First-principles data

| Formula | Space group | Case | experiment | Functional | Average volume per atom [Å³/atom] |
|---|---|---|---|---|---|
| Pt4Cu3 | R3 | - | - | PBEsol | 13.6 |
| ordered Ba0.5Ca0.5Cu4P2 | C2/m | under biaxial strain of +1.5% in the (100) plane | - | PET-OMat-S (machine-learned potential) | 16.9 |
| ordered CdSe0.5Te0.5 | P3m1 | - | - | vdW-DF2 | 35.9 |
| AgNi2S4V | P-42m | under biaxial strain of +2% in the (001) plane | - | PBEsol | 20.2 |
| AgPbZr | I4/mmm | - | - | MACE-MPA-0 (machine-learned potential) | 22.6 |
| Ga2N3P3Sc4 | P3m1 | - | - | PET-MAD-S 1.6 (machine-learned potential) | 18.0 |
| BCuHgSe4Zn | I-4 | [100] axis strained uniaxially by +1% | - | PET-OMAD-S (machine-learned potential) | 20.5 |
| OsAsP | P2/m | - | - | SCAN+rVV10 | 15.6 |
| C38H22 | P21/c | - | volume 10.64 Å³/atom (173 K, diffraction) | r2SCAN+D3(BJ) | 10.2 |
| Al3CoHf2 | Cmmm | - | - | LDA | 15.8 |
| TiTa2Mo5 | I4/mmm | +1.6% uniaxial strain along [110] | - | r²SCAN | 16.3 |
| Pb3HgSSe3 | Pm | - | - | PET-OMAD-S (machine-learned potential) | 32.0 |
| AuCuNiSn2 | P3m1 | - | - | HSE06 | 17.6 |
| MgPbSnTe3 | P3m1 | [0001] axis strained uniaxially by +3% | - | PBEsol | 30.4 |
| PbMgSSe | R-3m | - | - | r²SCAN | 23.4 |
| ZrAgAl | P-62m | - | - | N12 | 18.5 |